{"compound": "C", "system": "isolated sheet, +1.6% in-plane biaxial strain", "method": "r2SCAN", "strain-induced change in total energy [meV atom⁻¹]": 16.94, "average in-plane stress σ_2D (+ tensile, − compressive) [N/m]": 6.369}
{"compound": "CdZnSi", "space_group": "P-6m2, #187", "method": "PET-MAD-S 1.6 (machine-learned potential)", "average volume per atom [Å3/atom]": 19}
{"compound": "3R-MoS2", "system": "+2.25% equibiaxial strain in (0001)", "method": "PBE+D3(BJ)", "strain-induced change in total energy [meV atom⁻¹]": 14.22, "mean in-plane stress σ_∥ (positive = tensile) [GPa]": 5.908}
{"compound": "Fe2ZnB2", "space_group": "Cmmm, #65", "method": "PBE", "calculated density [g cm⁻³]": 7.109, "mean nearest-neighbour (NN) spacing [Å]": 2.012, "a-axis lattice constant [Å]": 2.911, "b-axis lattice constant [Å]": 11.14, "unit-cell edge length c [Å]": 2.863, "mean bond length between the Zn site and its 2 nearest neighbours [Å]": 2.285}
{"compound": "FeCoB2", "space_group": "Pmn21, #31", "system": "-1.5% equibiaxial strain in (010)", "method": "PBEsol", "average volume per atom [Å3/atom]": 8}
{"compound": "orthorhombic tridymite (SiO2)", "space_group": "C2221, #20", "system": "[100] axis strained uniaxially by +0.75%", "method": "PBEsol", "average volume per atom [Å3/atom]": 16, "experiment": "unstrained SiO2 (C2221): volume = 15.08 Å³/atom (diffraction)"}
{"compound": "Ti3V2CN4", "space_group": "R3m, #160", "system": "3 GPa", "method": "PBEsol", "DOS within ~0.2 eV of E_F [states/eV per atom]": 0.481}
{"compound": "GaAlBi2", "space_group": "P3m1, #156", "system": "cell parameters taken from GaAlSb2", "method": "PBE", "remark": "without LO-TO splitting", "maximum zone-center phonon frequency (no LO-TO splitting) [cm-1]": 308}
{"compound": "HgZn3S2Te2", "space_group": "P3m1, #156", "method": "PBEsol+D3", "remark": "doubtful: the gap is so narrow that the bands may be inverted", "orientationally averaged effective hole mass (harmonic average) [m_e]": 0.222}
{"compound": "V10Sn3Si3", "space_group": "P-62m, #189", "system": "-3.6% equibiaxial strain in (10-10)", "method": "r2SCAN", "unit-cell edge length c [Å]": 4.845, "calculated density [g cm⁻³]": 6.830, "mean nearest-neighbour (NN) spacing [Å]": 2.449, "shortest Sn–neighbor distance in the first coordination shell [Å]": 2.567, "maximum first-shell Sn–neighbour separation r_max [Å]": 2.990, "strain component in the direction normal to (10-10) [%]": 3.862}
{"compound": "NaTl3Li4S4", "space_group": "P-43m", "method": "LDA", "orientationally averaged effective hole mass (harmonic average) [m_e]": 0.657}
{"compound": "cubic CsPbBr3", "space_group": "Pm-3m, #221", "method": "PET-OMAD-S (machine-learned potential)", "remark": "without LO-TO splitting", "maximum zone-center phonon frequency (no LO-TO splitting) [cm-1]": 97}